Relaxed structures from a DFT study of interstitial Zn in ZrSiO4 (I41/amd)

They can include metastable forms and reference structures, such as a clean host or a free molecule. Learned potentials proposed many of the starting structures, and made any amorphous part.

A periodic cell (O64Si16ZnZr16, charge -4), relaxed in r2SCAN with forces of up to 0.18 eV/Å left:
97
Lattice="6.6226 -6.6226 5.988 6.6226 6.6226 5.988 -6.6226 -6.6226 5.988" pbc="T T T"
O 1.178 -1.638 2.603
O -1.226 -1.672 2.708
Si 0.031 -1.7 3.746
Zr 3.326 1.64 3.752
O 2.508 -2.914 4.293
O 3.054 -0.293 4.31
O -0.1 -2.904 4.835
O 0.049 -0.484 4.819
Zr 0.023 -4.996 5.231
Si 3.322 -1.706 5.163
O 2.093 -5.077 5.698
O -4.515 -5.042 5.703
O -2.096 -4.972 5.662
O 4.54 -4.971 5.7
O 4.519 1.644 5.706
O 2.062 1.765 5.723
O 2.122 -1.656 6.401
O 4.491 -1.626 6.391
Si 3.308 -4.991 6.748
Zr 6.64 -1.729 6.681
Zr 6.672 4.962 6.747
Si -3.285 -5.009 6.77
Zr 0.065 -1.782 6.763
Si 3.292 1.661 6.761
O -0.014 -6.185 6.944
O 6.596 -6.21 7.187
O 0.044 -3.855 7.195
O 6.609 0.407 7.168
O 6.597 2.843 7.178
O 6.609 -3.784 7.254
O 3.293 -6.193 7.841
O 3.366 -3.764 7.804
O -3.33 -3.75 7.793
O 3.282 0.451 7.837
O 3.334 2.878 7.832
O -3.248 -6.206 7.852
Zr 3.343 -8.295 8.229
Zr 3.328 -1.663 8.22
Si 6.601 1.61 8.243
Si 0.087 -5.167 8.319
Si 6.614 -5.015 8.281
Zr -3.226 -8.393 8.524
O -1.035 -7.998 8.517
O 1.322 -8.252 8.615
O -1.186 -1.716 8.65
O 5.421 -1.709 8.638
O 1.241 -1.683 8.721
O 7.87 -1.721 8.651
Si 0.223 -7.226 9.286
O 5.398 -5.048 9.348
O 7.831 -4.996 9.338
O -1.226 -4.835 9.334
O 1.312 -4.6 9.333
O 5.366 1.628 9.294
O 7.795 1.591 9.316
Si 6.637 -1.728 9.693
Zr 9.948 1.787 9.72
Zr 3.298 -4.935 9.752
Si 0 -1.684 9.756
Zr 3.308 1.639 9.767
Zn -1.457 -9.44 9.975
O 9.993 -0.445 10.141
O 3.334 -9.512 10.182
O 3.291 -7.06 10.174
O 3.399 -2.88 10.161
O 9.957 -2.877 10.16
O 3.366 -0.447 10.17
O 6.618 -0.504 10.739
O 6.624 -2.948 10.775
O 0.008 -0.475 10.828
O 0.035 -7.063 10.897
O -0.077 -2.873 10.855
O 0.138 -9.613 10.972
Si 3.331 -8.286 11.242
Si 9.964 -1.645 11.212
Zr 0.014 -11.619 11.27
Zr 6.629 -5.043 11.258
Zr -0.018 -4.921 11.259
Si 3.328 -1.672 11.251
O 2.071 -5.016 11.637
O 4.521 -4.99 11.692
O 2.025 -1.674 12.175
O 2.129 -8.281 12.323
O 4.562 -8.271 12.302
O 4.544 -1.725 12.303
O 8.73 -1.677 12.261
O 11.16 -1.649 12.32
Zr 6.62 -1.701 12.64
Si 3.269 -5.004 12.729
O 6.726 -6.256 13.111
O 6.574 -3.805 13.2
O 3.134 -3.776 13.749
O 3.278 -6.226 13.776
Zr 3.34 -8.271 14.233
Si 6.649 -5.076 14.225
O 5.451 -5.346 15.25
O 7.87 -4.985 15.296

A periodic cell (O168Si42ZnZr42, charge -4), relaxed in r2SCAN:
253
Lattice="-13.2452 0 5.988 -6.6226 -13.2452 0 3.3113 3.3113 14.9701" pbc="T T T"
O -4.53 -8.281 0.345
Si -3.309 -4.978 0.757
O -6.634 -12.835 1.186
O -6.637 -10.373 1.182
O -9.948 -12.825 1.825
O -3.308 -6.201 1.821
O -3.315 -3.76 1.828
Si -6.638 -11.603 2.237
Si -6.613 -4.966 2.254
Zr -3.317 -1.674 2.25
O -7.852 -8.289 2.655
O -5.411 -8.287 2.682
O -5.394 -1.661 2.684
O -1.227 -1.68 2.676
O -12.025 -11.585 3.302
O -7.861 -11.616 3.308
O -7.83 -4.971 3.327
O -5.393 -4.975 3.325
Zr -9.945 -11.606 3.741
Si -6.642 -8.297 3.742
Zr -9.924 -4.982 3.744
Si -6.617 -1.675 3.749
Zr -3.303 -4.998 3.761
O -3.27 -7.087 4.147
O -9.932 -9.515 4.167
O -9.925 -7.074 4.164
O -9.94 -2.91 4.203
O -3.319 -2.891 4.171
O -3.307 -0.454 4.171
O -13.235 -9.503 4.823
O -6.678 -9.534 4.784
O -13.24 -7.064 4.825
O -6.682 -7.062 4.789
O -6.612 -2.893 4.822
O -6.627 -0.455 4.819
O -0.017 -0.449 4.812
Zr -13.267 -11.603 5.228
Zr -6.642 -11.62 5.236
Si -9.926 -8.294 5.235
Zr -13.24 -4.973 5.248
Zr -6.616 -4.994 5.247
Si -3.307 -1.675 5.246
Si -9.94 -1.7 5.282
O -2.111 -4.962 5.639
O -17.789 -11.607 5.68
O -15.331 -11.607 5.673
O -11.173 -11.613 5.656
O -8.742 -11.618 5.657
O -11.155 -4.988 5.68
O -8.716 -4.975 5.667
O -4.532 -5.017 5.674
O -4.636 -8.27 6.152
O -15.336 -8.285 6.313
O -11.156 -8.288 6.292
O -8.718 -8.297 6.312
O -8.713 -1.709 6.344
O -4.536 -1.658 6.305
O -2.09 -1.678 6.319
O -11.157 -1.708 6.356
Si -16.564 -11.611 6.725
Si -9.956 -11.617 6.732
Zr -13.244 -8.3 6.728
Zr -6.587 -8.296 6.732
Si -9.931 -4.982 6.743
Zr -13.251 -1.663 6.743
Zr -6.621 -1.674 6.739
Si -3.301 -5.001 6.753
O -6.659 -10.412 7.135
O -6.648 -6.181 7.146
O -13.25 -10.396 7.156
O -13.245 -6.208 7.168
O -13.247 -3.764 7.166
O -6.63 -3.754 7.158
O -6.633 0.412 7.162
O -0.021 0.394 7.151
O -16.558 -10.39 7.799
O -9.959 -10.389 7.792
O -9.935 -6.205 7.803
O -3.257 -6.188 7.84
O -9.929 -3.766 7.82
O -3.348 -3.733 7.772
O -9.934 0.413 7.804
O -3.337 0.411 7.802
Si -13.256 -11.613 8.232
Zr -16.559 -8.299 8.241
Zr -9.915 -8.295 8.217
Si -13.242 -4.984 8.236
Si -6.628 -4.974 8.232
Zr -3.308 -1.685 8.241
Si -0.031 1.617 8.22
Zr -9.938 -1.673 8.254
O -14.46 -8.333 8.623
O -12.018 -8.328 8.622
O -5.464 -8.252 8.575
O -7.868 -8.283 8.667
O -12.031 -1.677 8.676
O -7.844 -1.673 8.663
O -5.409 -1.669 8.653
O -1.221 -1.67 8.675
O -18.66 -11.604 9.286
O -14.477 -11.619 9.299
O -12.035 -11.614 9.299
O -14.47 -4.974 9.291
O -12.014 -4.974 9.291
O -7.853 -4.98 9.297
O -5.425 -4.93 9.307
O -1.271 1.634 9.273
O 1.147 1.614 9.318
Zr -16.573 -11.599 9.719
Si -13.239 -8.326 9.689
Si -6.615 -8.294 9.714
Zr -9.928 -4.979 9.738
Zr -3.295 -4.979 9.728
Si -13.255 -1.667 9.742
Si -6.623 -1.672 9.729
Si -0.003 -1.649 9.75
Zr -3.319 1.649 9.729
O -16.559 -9.519 10.126
O -9.918 -9.507 10.137
O -9.935 -7.067 10.137
O -9.917 -2.879 10.161
O -3.33 -2.853 10.152
O -9.942 -0.451 10.152
O -3.322 -0.429 10.166
O -4.118 -9.539 10.293
O -3.585 -6.905 10.284
O -13.239 -7.09 10.715
O -13.238 -9.548 10.757
O -6.742 -9.492 10.81
O -6.598 -7.065 10.789
O -13.253 -2.883 10.815
O -6.635 -2.881 10.808
O -6.62 -0.446 10.785
O -0.033 -0.421 10.812
Si -3.308 -8.317 11.137
Si -16.569 -8.307 11.234
Si -9.914 -8.285 11.209
Zr -13.239 -4.974 11.231
Zr -6.599 -4.984 11.221
Si -9.936 -1.66 11.24
Si -3.317 -1.652 11.234
Zr -6.638 1.631 11.235
Zr 0.017 1.672 11.207
O -17.8 -11.639 11.592
O -11.114 -4.925 11.625
O -2.093 1.648 11.647
O -4.531 1.672 11.649
O -15.362 -11.601 11.653
O -8.692 -4.981 11.65
O -4.562 -4.857 11.709
O -2.096 -4.942 11.692
O 2.038 1.536 11.723
O -11.148 -8.31 12.25
O -15.331 -8.357 12.255
O -8.71 -8.245 12.294
O -11.159 -1.679 12.301
O -4.534 -1.66 12.308
O -8.704 -1.631 12.292
O -2.103 -1.648 12.315
O -4.517 -8.224 12.37
Zr -13.264 -8.297 12.639
Zr -6.571 -8.281 12.715
Si -9.914 -4.93 12.722
Si -3.325 -4.942 12.743
Zr -6.625 -1.676 12.724
Zr 0 -1.632 12.734
Si -9.99 1.635 12.705
Si -3.308 1.659 12.72
Zr -13.237 -1.754 12.76
O -13.211 -6.154 12.921
O -6.622 -6.19 13.148
O -6.533 0.405 13.096
O -13.287 -10.411 13.17
O -6.622 -10.368 13.162
O -13.227 -3.821 13.181
O -6.638 -3.75 13.161
O -0.039 0.43 13.172
O -16.75 -10.389 13.733
O -9.917 -10.367 13.789
O -3.326 -6.151 13.827
O -9.974 -6.147 13.797
O -9.855 -3.702 13.778
O -3.296 -3.727 13.828
O -9.975 0.407 13.752
O -3.311 0.439 13.794
Zr -9.926 -8.264 14.185
Zr -3.32 -8.276 14.192
Si -6.628 -4.975 14.221
Zr -3.309 -1.649 14.231
Si -6.603 1.583 14.221
Si -0.011 1.657 14.227
Si -13.164 -5.137 14.314
Zr -9.922 -1.611 14.257
Zr -16.487 -8.376 14.498
O -14.301 -7.964 14.486
O -11.938 -8.218 14.596
O -7.813 -1.667 14.637
O -7.845 -8.266 14.652
O -5.409 -8.292 14.671
O -12.024 -1.659 14.675
O -5.388 -1.669 14.66
O -1.219 -1.658 14.659
Si -13.044 -7.198 15.269
O -7.838 -4.988 15.3
O -5.405 -4.971 15.29
O -14.469 -4.783 15.333
O -11.933 -4.576 15.331
O -7.79 1.299 15.263
O -5.369 1.645 15.277
O 1.208 1.633 15.303
O -1.227 1.659 15.304
Si -6.633 -8.29 15.722
Zr -3.313 -4.974 15.723
Zr -9.953 -4.909 15.726
Si -6.612 -1.673 15.728
Zr -3.325 1.673 15.724
Zr -9.935 1.808 15.695
Zn -14.707 -9.417 15.95
O -9.915 -9.492 16.144
O -9.97 -7.031 16.149
O -9.9 -0.421 16.14
O -3.307 -2.876 16.16
O -9.859 -2.849 16.173
O -3.295 -0.436 16.15
O -6.627 -7.074 16.798
O -6.627 -2.91 16.785
O -6.569 -0.497 16.838
O -13.212 -7.042 16.887
O -13.262 -2.817 16.866
O -13.125 -9.598 16.963
Si -9.948 -8.265 17.204
Zr -6.629 -4.984 17.207
Si -9.912 -1.613 17.221
Zr -13.259 -4.901 17.254
Zr -6.628 1.649 17.254
O -11.157 -4.953 17.674
O -8.707 -4.97 17.659
O -4.517 1.62 17.65
O -8.731 1.68 17.678
O -11.129 -8.272 18.316
O -11.14 -1.641 18.295
O -8.707 -1.643 18.317
O -15.397 -8.276 18.37
Zr -13.259 -8.333 18.66
Si -9.93 -4.97 18.722
Si -9.961 1.63 18.726
O -13.255 -6.188 19.155
O -13.252 -3.735 19.171
O -6.626 2.849 19.239
O -9.914 0.418 19.816
O -9.969 2.841 19.813
Si -13.252 -4.98 20.22
O -12.022 -1.657 20.645

A periodic cell (O64Si16ZnZr16, charge -4), relaxed in r2SCAN with forces of up to 0.15 eV/Å left:
97
Lattice="6.6226 -6.6226 5.988 6.6226 6.6226 5.988 -6.6226 -6.6226 5.988" pbc="T T T"
O 1.149 -1.712 2.631
O -1.266 -1.627 2.685
Si -0.028 -1.635 3.739
Zr 3.309 1.593 3.722
O 3.359 -2.818 4.161
O 2.745 -0.433 4.28
O -0.006 -2.855 4.811
O -0.045 -0.43 4.823
Zr 0.053 -4.961 5.23
Si 3.243 -1.613 5.247
O -4.539 -4.832 5.584
O 2.193 -4.764 5.554
O -2.115 -5.068 5.696
O 4.565 -4.963 5.655
O 4.507 1.605 5.692
O 2.068 1.714 5.69
O 4.508 -1.536 6.28
O 2.083 -1.774 6.392
Si -3.38 -4.992 6.73
Si 3.327 -4.932 6.706
Zr 6.677 -1.645 6.743
Si 3.287 1.666 6.741
Zr 6.627 4.959 6.737
Zr -0.003 -1.703 6.759
O 0.589 -6.067 6.885
O -0.061 -3.784 7.124
O 6.578 -6.176 7.152
O 6.617 -3.751 7.165
O 6.56 0.418 7.224
O 6.556 2.874 7.155
O -3.876 -6.173 7.696
O 3.308 -6.169 7.764
O -3.263 -3.786 7.815
O 3.358 -3.738 7.802
O 3.253 0.446 7.819
O 3.329 2.882 7.818
Zr 3.269 -8.263 8.231
Si -0.02 -5.108 8.172
Si 6.596 -4.97 8.237
Zr 3.308 -1.654 8.226
Si 6.585 1.672 8.228
Zr -3.314 -8.198 8.252
O -1.143 -8.791 8.554
O 1.257 -8.294 8.704
O 1.215 -1.686 8.678
O 5.374 -1.671 8.653
O 7.83 -1.663 8.686
O -1.216 -1.628 8.688
Zn -1.416 -6.614 8.983
O 5.358 -4.979 9.289
O 1.257 -4.933 9.259
O 7.771 -4.893 9.345
O 5.372 1.689 9.31
O 7.83 1.681 9.278
O -1.144 -4.439 9.409
Zr 3.271 -4.966 9.737
Si 6.585 -1.654 9.737
Zr 3.306 1.671 9.738
Zr 9.948 1.717 9.696
Si -0.02 -8.12 9.792
Si 0.005 -1.654 9.761
O 3.329 -2.865 10.145
O 9.913 -2.84 10.149
O 3.255 -0.429 10.145
O 3.358 -9.492 10.162
O 3.309 -7.058 10.199
O 9.903 -0.394 10.178
O 6.56 -0.4 10.74
O -0.063 -9.444 10.84
O 6.556 -2.857 10.808
O 0.009 -0.39 10.784
O 0.072 -2.816 10.879
O 0.589 -7.161 11.078
Zr -0.048 -5.04 11.119
Zr -0.001 -11.523 11.204
Zr 6.624 -4.943 11.229
Si 3.288 -1.65 11.223
Si 9.908 -1.637 11.23
Si 3.327 -8.295 11.257
O 2.079 -4.92 11.645
O 4.52 -4.968 11.666
O 4.566 -8.265 12.307
O 2.068 -1.695 12.272
O 8.703 -1.685 12.307
O 4.508 -1.586 12.272
O 11.142 -1.636 12.287
O 2.193 -8.464 12.408
Si 3.286 -4.967 12.722
Zr 6.573 -1.566 12.832
O 6.698 -3.789 13.072
O 6.633 -6.216 13.168
O 3.279 -6.211 13.774
O 3.289 -3.765 13.802
Si 6.628 -4.951 14.19
Zr 3.326 -8.32 14.252
O 5.407 -4.978 15.264
O 7.837 -4.92 15.273

A periodic cell (O168Si42ZnZr42, charge -4), relaxed in r2SCAN:
253
Lattice="-13.2452 0 5.988 -6.6226 -13.2452 0 3.3113 3.3113 14.9701" pbc="T T T"
O -4.549 -8.264 0.35
Si -3.311 -4.962 0.744
O -6.618 -12.813 1.181
O -6.627 -10.367 1.185
O -9.937 -12.811 1.828
O -3.313 -6.183 1.812
O -3.307 -3.738 1.811
Si -6.616 -11.591 2.247
Si -6.626 -4.962 2.234
Zr -3.297 -1.656 2.246
O -7.861 -8.273 2.67
O -5.424 -8.293 2.676
O -5.387 -1.667 2.678
O -1.204 -1.64 2.656
O -11.972 -11.572 3.317
O -7.837 -11.599 3.316
O -7.842 -4.968 3.31
O -5.402 -4.969 3.286
Si -6.644 -8.288 3.746
Zr -9.931 -4.954 3.734
Zr -3.299 -4.971 3.741
Si -6.609 -1.661 3.747
Zr -9.918 -11.585 3.75
O -3.364 -7.066 4.147
O -9.929 -9.496 4.173
O -9.94 -7.053 4.17
O -9.924 -2.883 4.173
O -3.266 -2.863 4.151
O -3.3 -0.434 4.174
O -13.272 -9.504 4.805
O -6.665 -9.514 4.805
O -13.254 -7.06 4.816
O -6.637 -7.06 4.804
O -6.639 -2.89 4.804
O 0.008 -0.425 4.803
O -6.554 -0.472 4.852
Zr -6.612 -11.6 5.249
Si -9.941 -8.274 5.243
Zr -13.245 -4.968 5.233
Zr -6.62 -4.974 5.226
Si -9.916 -1.667 5.243
Si -3.29 -1.66 5.241
Zr -13.222 -11.609 5.251
O -4.544 -4.847 5.568
O -17.791 -11.609 5.692
O -15.322 -11.599 5.697
O -11.134 -11.595 5.671
O -8.705 -11.603 5.669
O -2.116 -5.059 5.672
O -11.158 -4.966 5.661
O -8.721 -4.963 5.652
O -15.358 -8.275 6.305
O -11.17 -8.284 6.304
O -8.729 -8.279 6.318
O -4.591 -8.348 6.251
O -11.134 -1.667 6.318
O -8.694 -1.658 6.315
O -4.511 -1.677 6.308
O -2.072 -1.65 6.31
Si -16.562 -11.591 6.741
Si -9.919 -11.605 6.747
Zr -13.271 -8.282 6.731
Si -9.935 -4.97 6.729
Si -3.38 -4.99 6.712
Zr -13.228 -1.651 6.729
Zr -6.594 -1.668 6.741
Zr -6.621 -8.29 6.751
O -6.666 -6.182 7.143
O -13.24 -3.742 7.147
O -13.238 -10.372 7.162
O -6.647 -10.398 7.152
O -13.25 -6.185 7.15
O -6.614 -3.752 7.152
O -6.601 0.431 7.169
O 0.022 0.414 7.161
O -3.847 -6.18 7.682
O -16.566 -10.369 7.809
O -9.928 -10.376 7.807
O -9.944 -6.193 7.794
O -3.304 -3.755 7.767
O -9.926 -3.742 7.791
O -9.929 0.435 7.816
O -3.301 0.42 7.813
Si -13.238 -11.589 8.237
Zr -16.572 -8.275 8.226
Zr -9.958 -8.278 8.241
Si -13.248 -4.964 8.221
Si -6.619 -4.972 8.23
Zr -9.912 -1.648 8.232
Si 0.008 1.633 8.232
Zr -3.306 -8.207 8.266
Zr -3.28 -1.704 8.251
O -14.484 -8.289 8.626
O -12.052 -8.282 8.647
O -5.478 -8.335 8.616
O -7.888 -8.278 8.68
O -5.391 -1.652 8.656
O -12.011 -1.646 8.65
O -7.821 -1.637 8.652
O -1.198 -1.641 8.668
O -18.64 -11.588 9.305
O -14.467 -11.597 9.291
O -12.013 -11.585 9.299
O -12.012 -4.957 9.268
O -7.859 -4.97 9.279
O -14.477 -4.947 9.27
O -5.452 -4.915 9.344
O -1.214 1.649 9.302
O 1.223 1.65 9.309
Zr -16.544 -11.577 9.733
Si -13.279 -8.282 9.728
Si -6.646 -8.284 9.735
Zr -9.911 -4.951 9.722
Zr -3.293 -5.039 9.7
Si 0.023 -1.688 9.744
Si -13.232 -1.641 9.722
Si -6.607 -1.641 9.735
Zr -3.301 1.648 9.731
O -16.545 -9.496 10.139
O -3.325 -2.856 10.139
O -9.871 -2.835 10.113
O -9.953 -9.498 10.151
O -9.975 -7.054 10.166
O -9.931 -0.418 10.158
O -3.3 -0.427 10.164
O -3.847 -7.07 10.273
O -13.314 -7.036 10.738
O -13.28 -9.512 10.765
O -6.63 -9.506 10.809
O -6.67 -7.071 10.818
O -13.235 -2.859 10.781
O -6.637 -2.853 10.812
O -6.605 -0.42 10.803
O 0.012 -0.427 10.783
Zr -13.226 -11.547 11.24
Si -16.584 -8.28 11.224
Si -9.968 -8.283 11.238
Zr -13.183 -4.972 11.21
Zr -6.595 -4.964 11.218
Si -3.307 -1.662 11.221
Si -9.918 -1.646 11.22
Zr 0.016 1.647 11.227
Si -3.394 -8.258 11.252
O -11.036 -4.765 11.542
O -17.769 -11.584 11.647
O -4.498 1.637 11.635
O -15.335 -11.585 11.651
O -8.663 -4.976 11.652
O -2.114 -5.007 11.67
O -4.569 -4.897 11.711
O -2.073 1.66 11.653
O 2.1 1.665 11.664
O -11.169 -8.318 12.315
O -8.729 -8.289 12.291
O -15.373 -8.237 12.283
O -11.143 -1.667 12.283
O -4.524 -1.653 12.304
O -2.091 -1.653 12.299
O -8.705 -1.64 12.296
O -4.555 -8.397 12.396
Si -16.552 -11.582 12.73
Zr -6.646 -8.28 12.74
Si -3.324 -4.96 12.73
Si -9.906 -4.936 12.702
Zr -13.235 -1.722 12.732
Zr 0.014 -1.693 12.709
Zr -6.617 -1.643 12.725
Si -3.294 1.659 12.723
Zr -13.305 -8.157 12.858
O -12.644 -6.062 12.868
O -13.141 -10.402 13.074
O -13.284 -3.78 13.095
O 0.011 0.428 13.147
O -6.633 -10.377 13.159
O -6.611 -6.188 13.167
O -6.643 -3.73 13.166
O -6.609 0.43 13.168
O -16.576 -10.39 13.814
O -9.909 -10.378 13.804
O -9.913 -6.169 13.765
O -3.355 -6.174 13.82
O -9.891 -3.728 13.789
O -3.291 -3.742 13.813
O -9.932 0.424 13.781
O -3.305 0.437 13.794
Si -13.249 -5.102 14.147
Zr -9.981 -8.264 14.217
Zr -3.309 -8.272 14.218
Si -6.636 -4.958 14.225
Zr -9.927 -1.652 14.223
Zr -3.304 -1.656 14.213
Si 0.006 1.644 14.219
Si -6.604 1.691 14.206
O -14.399 -8.811 14.587
O -12.014 -1.689 14.639
O -11.984 -8.31 14.698
O -7.847 -8.276 14.65
O -5.403 -8.279 14.68
O -5.395 -1.65 14.65
O -7.835 -1.637 14.65
O -1.228 -1.641 14.657
Zn -14.643 -6.622 14.964
O -11.982 -4.935 15.239
O -7.847 -4.968 15.306
O -5.415 -4.947 15.3
O -7.825 1.641 15.282
O -1.207 1.641 15.3
O -5.393 1.69 15.299
O 1.231 1.655 15.288
O -14.391 -4.429 15.352
Si -6.634 -8.275 15.727
Zr -9.98 -4.969 15.719
Zr -3.325 -4.966 15.722
Si -6.616 -1.634 15.721
Zr -9.915 1.7 15.7
Zr -3.307 1.669 15.715
Si -13.251 -8.141 15.788
O -9.911 -2.857 16.142
O -3.326 -2.872 16.139
O -9.934 -0.417 16.141
O -3.321 -0.427 16.138
O -16.563 -9.494 16.185
O -9.891 -9.509 16.156
O -9.913 -7.066 16.177
O -13.287 -9.463 16.841
O -6.618 -7.055 16.799
O -6.621 -2.86 16.79
O -6.606 -0.418 16.793
O -13.136 -2.839 16.866
O -12.645 -7.184 17.068
Zr -13.299 -5.086 17.076
Si -9.909 -8.298 17.238
Zr -6.647 -4.959 17.212
Si -9.923 -1.638 17.209
Zr -6.618 1.724 17.204
O -11.16 -4.926 17.626
O -8.701 1.653 17.639
O -4.517 1.672 17.647
O -8.713 -4.963 17.662
O -15.37 -8.186 18.275
O -11.122 -1.623 18.306
O -8.701 -1.648 18.282
O -11.035 -8.471 18.401
Zr -13.19 -8.272 18.726
Si -9.961 -4.965 18.703
Si -9.918 1.66 18.709
O -13.314 -6.207 19.195
O -13.28 -3.727 19.17
O -6.608 2.861 19.152
O -9.917 0.439 19.782
O -9.893 2.865 19.799
Si -13.279 -4.96 20.203
O -12.019 -1.651 20.639

A periodic cell (O64Si16ZnZr16, charge -1, atomic moments summing to 0.8 μB), relaxed in r2SCAN with forces of up to 0.23 eV/Å left:
97
Lattice="6.6226 -6.6226 5.988 6.6226 6.6226 5.988 -6.6226 -6.6226 5.988" pbc="T T T"
O -1.197 -1.612 2.67
O 1.245 -1.64 2.667
Si 0.023 -1.61 3.735
Zr 3.308 1.582 3.703
O 3.411 -2.829 4.084
O 3.332 -0.44 4.153
O -0.014 -2.808 4.815
O 0.034 -0.392 4.8
Si 3.327 -1.668 5.219
Zr 0.032 -4.883 5.252
O -4.541 -4.981 5.641
O -2.109 -4.967 5.617
O 4.506 -4.955 5.666
O 2.112 1.64 5.653
O 4.555 1.635 5.684
O 2.111 -4.122 5.799
O 4.554 -1.684 6.279
O 2.129 -1.529 6.31
Si -3.31 -4.976 6.699
Si 3.255 -4.818 6.717
Zr 6.642 -1.655 6.713
Zr 0.035 -1.64 6.719
Si 3.324 1.653 6.733
Zr 6.695 4.974 6.742
O 6.623 -6.181 7.145
O 6.632 -3.748 7.141
O 6.658 2.88 7.141
O -0.125 -6.114 7.168
O -0.109 -3.681 7.196
O 6.638 0.434 7.174
O 3.215 -6.144 7.726
O -3.314 -6.191 7.781
O -3.305 -3.753 7.753
O 3.345 0.45 7.818
O 3.322 2.878 7.805
O 3.457 -3.722 7.917
Zr -3.265 -8.293 8.215
Zr 3.354 -8.279 8.215
Si 6.621 -4.965 8.221
Si -0.047 -4.922 8.236
Zr 3.332 -1.639 8.225
Si 6.631 1.674 8.229
O 1.267 -8.251 8.625
O 5.417 -1.707 8.58
O -1.168 -1.649 8.62
O -1.187 -8.254 8.656
O 1.259 -1.663 8.651
O 7.876 -1.664 8.679
O -1.224 -4.973 9.346
O 5.41 -4.997 9.299
O 7.85 -4.957 9.279
O 1.209 -4.919 9.276
O 5.404 1.722 9.28
O 7.842 1.716 9.302
Si 0.046 -8.265 9.703
Zr 3.319 -4.948 9.718
Si 0.033 -1.652 9.711
Si 6.595 -1.696 9.683
Zr 3.333 1.659 9.721
Zr 9.914 1.68 9.799
O 3.328 -9.477 10.132
O 3.327 -7.05 10.112
O 10.099 -3.021 10.079
O 10.149 -0.622 10.121
O 3.327 -0.436 10.13
O 3.323 -2.872 10.179
O 6.441 -0.457 10.7
O 0.043 -9.491 10.773
O 0.039 -7.055 10.79
O 0.023 -2.872 10.782
O 6.608 -2.905 10.759
O 0.025 -0.437 10.787
Zr -0.006 -11.594 11.21
Si 3.328 -8.256 11.201
Zr 0.008 -4.961 11.222
Zr 6.632 -4.957 11.234
Si 10.171 -1.873 11.171
Si 3.322 -1.638 11.217
Zn 8.474 -0.048 11.496
O 2.097 -4.994 11.637
O 4.532 -4.99 11.656
O 8.877 -1.877 12.18
O 2.107 -8.267 12.272
O 4.543 -8.234 12.275
O 11.276 -1.746 12.32
O 2.095 -1.628 12.274
O 4.505 -1.64 12.308
Si 3.308 -4.983 12.729
Zr 6.598 -1.658 12.703
O 6.654 -3.784 13.139
O 6.628 -6.2 13.154
O 3.296 -6.193 13.812
O 3.288 -3.733 13.751
Zr 3.361 -8.302 14.184
Si 6.63 -4.978 14.223
O 5.419 -4.983 15.304
O 7.857 -4.975 15.286

A periodic cell (O64Si16ZnZr16, charge -1, atomic moments summing to 0.8 μB), relaxed in r2SCAN with forces of up to 0.11 eV/Å left:
97
Lattice="6.6226 -6.6226 5.988 6.6226 6.6226 5.988 -6.6226 -6.6226 5.988" pbc="T T T"
O -1.251 -1.621 2.636
O 1.191 -1.638 2.708
Si -0.066 -1.57 3.727
Zr 3.324 1.679 3.704
O 3.322 -3.037 4.021
O 3.334 -0.468 4.073
O -0.102 -2.779 4.809
O -0.03 -0.379 4.819
Zr -0.032 -5.024 5.231
Zn 1.921 -3.134 5.254
O 2.062 1.826 5.644
O 4.601 1.89 5.638
O 2.193 -5.109 5.697
O -4.549 -4.991 5.687
O 4.61 -5.037 5.672
O -2.124 -4.949 5.669
Si 3.386 -0.653 5.683
O 2.072 -1.538 6.324
O 4.513 -1.63 6.385
Si -3.321 -5.008 6.74
Zr 6.588 -1.665 6.738
Si 3.344 1.411 6.662
Zr 6.63 4.956 6.74
Si 3.419 -5.076 6.76
Zr -0.086 -1.594 6.786
O 0.001 -6.195 7.18
O 6.644 -6.2 7.164
O 0.027 -3.714 7.172
O 6.626 -3.748 7.16
O 6.589 0.433 7.153
O 6.682 2.881 7.18
O 3.383 -6.274 7.836
O -3.307 -6.22 7.805
O -3.322 -3.771 7.803
O 3.327 -3.804 7.783
O 3.338 2.742 7.778
O 3.287 0.397 8.045
Zr 3.299 -8.431 8.199
Si 0.02 -4.955 8.22
Si 6.632 -4.973 8.221
Si 6.646 1.648 8.234
Zr -3.306 -8.369 8.304
Zr 3.325 -1.719 8.359
O 7.832 -1.67 8.641
O -1.211 -8.296 8.654
O 1.222 -8.288 8.674
O 1.213 -1.67 8.664
O 5.404 -1.685 8.698
O -1.224 -1.638 8.671
O 1.239 -4.975 9.288
O 5.41 -4.963 9.281
O 7.855 -4.968 9.282
O -1.208 -4.949 9.278
O 5.43 1.645 9.305
O 7.883 1.605 9.278
Zr 10.013 1.59 9.633
Si -0.012 -8.283 9.736
Zr 3.325 -5.051 9.723
Si 0.006 -1.655 9.742
Si 6.639 -1.678 9.741
Zr 3.332 1.619 9.749
O 3.309 -9.527 10.141
O 9.914 -2.876 10.1
O 9.935 -0.485 10.146
O 3.309 -7.102 10.161
O 3.309 -2.939 10.193
O 3.31 -0.504 10.248
O -0.011 -9.498 10.809
O -0.05 -7.058 10.801
O 0.036 -2.873 10.799
O 6.618 -2.898 10.795
O 6.676 -0.497 10.826
O 0.022 -0.442 10.809
Zr 0.028 -11.592 11.222
Si 3.286 -8.317 11.219
Zr -0.011 -4.951 11.216
Zr 6.662 -4.932 11.22
Si 9.936 -1.7 11.218
Si 3.314 -1.73 11.293
O 2.096 -5.043 11.628
O 4.551 -5.041 11.617
O 2.067 -8.314 12.286
O 4.5 -8.304 12.308
O 2.091 -1.726 12.35
O 4.55 -1.722 12.328
O 8.727 -1.712 12.302
O 11.167 -1.709 12.268
Si 3.329 -5.032 12.672
Zr 6.622 -1.656 12.732
O 6.681 -6.173 13.163
O 6.615 -3.734 13.159
O 3.351 -3.81 13.71
O 3.34 -6.249 13.752
Zr 3.28 -8.311 14.218
Si 6.671 -4.945 14.223
O 5.443 -5.011 15.27
O 7.857 -4.931 15.319
